Calculations on Cd2SbVAs4 (Pmm2) with PET-OMAD-S+D3(BJ) (machine-learned potential) yield a volume of 25.2 Å³/atom.
With optB88-vdW, we obtain for wurtzite SZn a volume of 20.5 Å³/atom. In the lab, it shows a volume of 19.81 Å³/atom (diffraction).
With PET-MAD-S 1.6 (machine-learned potential), we obtain for ordered Ge2.5Si0.5N4 (F-43m) a volume of 9.6 Å³/atom.
With AM05, we obtain for InPS4 (I-4) a volume of 25.1 Å³/atom. Measurements on it find a volume of 23.87 Å³/atom (diffraction).
Calculations on Gd3Ge2Ni (Pnma) with PBE+U yield a volume of 23.2 Å³/atom.
With r²SCAN, we obtain for ordered ScAl0.5Ga1.5Sb3 (Cm) (at 1.5 GPa) a volume of 24.8 Å³/atom.
With GGA-PBEsol, we obtain for willemite-II Si3N4 (I-43d) a volume of 9.6 Å³/atom. Measurements on Si3N4 (P63/m) find a volume of 10.39 Å³/atom (200 K, diffraction).
With GGA-PBE, we obtain for Ge3Pt2 (P-3m1) a volume of 18.4 Å³/atom.
Calculations on Ba4O12PbZr3 (Im-3m) with DFT-LDA yield a volume of 14.6 Å³/atom.
With SevenNet-l3i5 (machine-learned potential), we obtain for C3InNb4 (P63/mmc) (+1.6% uniaxial strain along [0001]) a volume of 13.7 Å³/atom.
With GFN1-xTB (tight binding), we obtain for Sn5Ge3Si2 (Cm) a volume of 27.9 Å³/atom.
With PBEsol+D3(BJ), we obtain for AuCa3N (Pm-3m) a volume of 20.8 Å³/atom. Experimentally, it has a volume of 22.42 Å³/atom (diffraction).
With GGA-PBE, we obtain for Co4Ge4HfTa (Cmmm) a volume of 14.3 Å³/atom.
With SevenNet-0 (machine-learned potential), we obtain for Ti5Ge3 (P63/mcm) (-3% uniaxial strain along [0001]) a volume of 16.1 Å³/atom. Experiment gives unstrained Ti5Ge3 (P63/mcm) a volume of 16.06 Å³/atom (diffraction).
With SevenNet-0 (machine-learned potential), we obtain for Al9Co2 (P21/c) a volume of 15.0 Å³/atom.
With GGA-PBE, we obtain for WC-type AsTa a volume of 17.6 Å³/atom.
Calculations on CN3Zr4 (Pm-3m) with GGA-PBE yield a volume of 12.4 Å³/atom.
Calculations on Ir2Si2Y (I4/mmm) (at 3 GPa) with SevenNet-0 (machine-learned potential) yield a volume of 16.4 Å³/atom. When Ir2Si2Y (P4/nmm) at ambient pressure is measured, the volume is 16.12 Å³/atom (293 K, diffraction).
Calculations on SbSc3Te6 (R3m) with vdW-DF-cx yield a volume of 30.3 Å³/atom.
Calculations on VTaO4 (Cmmm) (at 5 GPa) with GGA-PBEsol yield a volume of 10.7 Å³/atom.
Calculations on Fe2Ni2PdPt (P2/m) with GGA-PBE yield a volume of 13.0 Å³/atom.
Calculations on C2HfNb (R-3m) with MACE-MPA-0 (machine-learned potential) yield a volume of 11.9 Å³/atom.
Calculations on BrIn (Pm-3m) with GGA-PBEsol yield a volume of 29.0 Å³/atom. Experiment gives BrIn (Cmcm) a volume of 32.67 Å³/atom (diffraction).
Calculations on Ba2O9Sn3Sr (P4/mmm) (-1.5% biaxial strain in the (001) plane) with rigid-ion Morse (force field) yield a volume of 13.6 Å³/atom.